Task: estimate the RPBE ΔSCF on r²SCAN+rVV10 geometries result for an I atom (bonded to Hf, and to Ru of the surface) of intact adsorbed HfI4 on (2×2)-O/Ru(0001) (0.25 ML, hcp hollow) (adsorbed at an areal density of 0.99/nm²) (remark: not checked against measurements; partly dissociated, with a bond stretched by over 18%; a bond of the surface opens).
Answer: I 3d5/2 core-level shift (CLS) from I bound to Hf in gas-phase HfI4 after conversion to the vacuum scale by adding the adsorbate-free surface's work function -1.63 eV

Q: What does rev-vdW-DF2 give for CHCHO_ads on molybdenum (321) (remark: this method missed its lab check)?
A: The formation energy referenced to gas-phase CH4, H2O and H2 is 0.68 eV.

In the lab, the (110) surface of Nb (Im-3m) shows a work function of 4.96 eV (single crystal, (110) face, Kelvin probe force spectroscopy).
Q: What does r2SCAN give for cubic niobium metal(110) surface [Im-3m] (16.4 Å thick slab, relaxed (1×1) surface, cleaved between atomic layers 2.34 Å apart)?
A: The work function Φ is 4.58 eV.

Q: What does PBEsol on rescaled r²SCAN geometries give for a free-standing 0.61 nm diameter [0001] nanowire of WC [P-6m2] (8 atoms per repeat, as W4C4, 300 K, current along the wire) (remark: not checked against measurements; partly reconstructed from the ideal cut; functionals differ widely on its moments)?
A: The ballistic conductance at E − EF = -0.2 eV is 4.22 G₀, the ballistic conductance at E − EF = -0.1 eV is 4.45 G₀, the ballistic conductance at E − EF = +0.1 eV is 4.30 G₀ and the ballistic conductance at E − EF = +0.2 eV is 5.59 G₀.

Q: What does r²SCAN with semicore states give for an O atom (bonded to 4 In at 2.10 to 2.28 Å) in a-InGaZnO (In:Ga:Zn = 2:1:1) (defect-free, melt-quenched sample 4) (remark: such values missed their lab check; a learned potential made the glass)?
A: The ¹⁷O quadrupolar coupling constant C_Q is 3.71 MHz.

Task: estimate the r2SCAN result for wurtzite AlN with Ca on 8.33% of the cation sites and Zr on 8.33% of the cation sites ((0001) film at -1% biaxial strain, one quasi-random Al40Ca4Zr4N48 cell) (remark: not checked against measurements).
Answer: longitudinal wave velocity along the c axis at constant electric displacement 9.70 km s⁻¹

Task: estimate the PBEsol (partly with r²SCAN force constants) + T-matrix and Boltzmann transport result for iron incorporated on the silicon sublattice in β-carborundum (neutral defects at 1e20 cm⁻³) (remark: the same calculation in r2SCAN missed its lab check; from a small supercell, whose images affect the defect strongly).
Answer: avg. phonon-defect scattering rate (ΔIFC only, f = 2 THz) 0.044 ns⁻¹, avg. phonon-defect scattering rate (ΔIFC only, f = 3 THz) 0.25 ns⁻¹, avg. phonon-defect scattering rate (ΔIFC only, f = 4 THz) 0.88 ns⁻¹, avg. phonon-defect scattering rate (ΔIFC only, f = 6 THz) 4.9 ns⁻¹, avg. phonon-defect scattering rate (ΔIFC only, f = 8 THz) 32 ns⁻¹ and avg. phonon-defect scattering rate (ΔIFC only, f = 12 THz) 39 ns⁻¹

Q: What does scalar-relativistic r²SCAN give for a two-atom system of uncharged Cd and In in free space (spin treatment: unrestricted, state: lowest found) (remark: spin-contaminated, so the true ground state's may differ)?
A: The net number of unpaired spins at a separation of 0.5 Å is 1.